When ordered MoSe0.5Te1.5 [P-6m2] ((0001) in-plane biaxial strain of -2%) is calculated with HSE06@PBE, the calculated band gap is 0.74 eV. When CdTe5 [Pmna] (+1% uniaxial strain along [010]) is calculated with PBE+D3(BJ), the density of states within about 0.4 eV of the Fermi level is 0.512 states/eV per atom and the uniaxial stress, positive in tension is 0.715 GPa. When ordered InP0.25As0.75 [Pc] is calculated with DFT (LDA), the formation energy is -0.21 eV/atom. We ran DFT (PBEsol) on NiAl7 [C2/m] ((001) in-plane biaxial strain of -1.5%) and found that its longest distance from Ni to its first shell of neighbours is 2.783 Å and its strain normal to the (001) plane is 1.179 %. We ran Stillinger-Weber (force field) on Zn3SeTe2 [I-4m2] (-1.2% uniaxial strain parallel to [001]) and found that its volume is 26.4 Å³/atom. When AlP2N3 [C2/m] (+1% equibiaxial strain in (001), other strain components zero) is calculated with vdW-DF-C09, the calculated band gap is 0.00 eV. We ran PET-OMAD-S+D3(BJ) (machine-learned potential) on BiSbSe2Te [R3m] (+2% uniaxial strain parallel to [1-100]) and found that its volume is 27.3 Å³/atom. We ran MACE-MPA-0 (machine-learned potential) on Li2Cr2CS [P4mm] and found that its formation energy is -0.27 eV/atom. When CoPtCu [I4mm] is calculated with DFT (PBEsol), the magnetic moment is 0.73 μB/atom. When Nb5MoC3N3 [P3m1] is calculated with DFT (PBE), the formation energy is -0.69 eV/atom. We ran PBE+D3(BJ) on Ti2VSnSe8 [P-3m1] (-3.6% biaxial strain in the (0001) plane) and found that its magnetic moment is 0.07 μB/atom. We ran DFT (r2SCAN) on SiGeN2O [P21] and found that its electron effective mass is 0.42 m_e. When ordered AlSe0.5S0.5 [P-6m2] is calculated with PBE+D3(BJ), the elastic constant C13 is 9.58 GPa, the elastic constant C33 is 36.55 GPa and the elastic constant C44 is 9.23 GPa. When θ-Al2O3 [C2/m] (+3% shear strain between [010] and [100]) is calculated with DFT (PBEsol), the hole mass (harmonic mean over directions) is 3.972 m_e. We ran MACE-MPA-0 (machine-learned potential) on Ni2AuPb [Fm-3m] and found that its bulk modulus is 118 GPa. When Zr2VRu3Si3 [Amm2] (shear strain of +5.4% between the [100] and [010] directions) is calculated with PET-OMat-S (machine-learned potential), the energy relative to the unstrained cell is 15.95 meV/atom and the shear stress is 6.200 GPa. When K2SnCl6 [P21/c] ((010) in-plane biaxial strain of +2.4%) is calculated with TASK, the electron effective mass is 1.16 m_e. We ran DFT (PBE) on La2ZnZr3O10 [I-4m2] and found that its formation energy is -3.10 eV/atom. We ran DFT (PBEsol) on HgMnTe2 [P-3m1] (same cell size and shape as CdMnTe2) and found that its mean distance to the nearest neighbour is 2.847 Å and its mean distance from the Hg site to its 8 nearest neighbours is 3.205 Å. We ran rev-vdW-DF2 on InB7P8 [Pmm2] and found that its density of states within about 0.4 eV of the Fermi level is 0.090 states/eV per atom. We ran DFT (PBEsol) on BaTiO3 [Amm2] (+3% uniaxial strain parallel to [010]) and found that its lattice constant a is 3.914 Å, its lattice constant b is 5.855 Å, its lattice constant c is 5.740 Å, its density is 5.887 g/cm³, its mean distance to the nearest neighbour is 2.054 Å and its shortest distance from O to its first shell of neighbours is 1.853 Å. In the lab, BaTiO3 (Amm2) shows a = 3.99, b = 5.669, c = 5.682 Å (diffraction, on the paper's own axes). In the lab, unstrained BaTiO3 (tetragonal, P4mm) shows a density of 6.06 g/cm³ (single crystal, 299 K). We ran LAK on NbW6MoPt4 [Pm] and found that its density of states within about 0.4 eV of the Fermi level is 0.604 states/eV per atom. We ran SCAN on NbGaBi [Cc] and found that its density of states within about 0.4 eV of the Fermi level is 0.529 states/eV per atom. When WTi3Si4 [Pm] is calculated with DFT (r2SCAN), the calculated band gap is 0.00 eV. We ran DFT (PBEsol) on ZnI2O6 [P21] (+1.5% biaxial strain in the (001) plane, other dimensions held) and found that its calculated smallest direct gap is 3.039 eV. When Hf2ZrSiO8 [R3m] is calculated with DFT (PBEsol), the volume is 10.0 Å³/atom. When LuB4 [P4/mbm] is calculated with PET-MAD-S 1.6 (machine-learned potential), the volume is 9.7 Å³/atom. We ran MACE-MPA-0+D3(BJ) (machine-learned potential) on LuIn2GaO6 [R3] and found that its bulk modulus is 163 GPa. We ran GW (G₀W₀@PBEsol) on ScAlN2 [P4/mmm] (+1.6% biaxial strain in the (100) plane) and found that its calculated smallest direct gap is 1.710 eV. We ran GFN1-xTB (tight binding) on Ga5AlNAs5 [Pm] (remark: without LO-TO splitting) and found that its highest zone-center phonon is 387 cm-1. We ran GFN1-xTB (tight binding) on SnSi3CGe3 [Pmm2] and found that its bulk modulus is 88 GPa. We ran LAK on GeSc4Te7 [P-3m1] ((0001) in-plane biaxial strain of +1.6%) and found that its hole mass (harmonic mean over directions) is 0.519 m_e.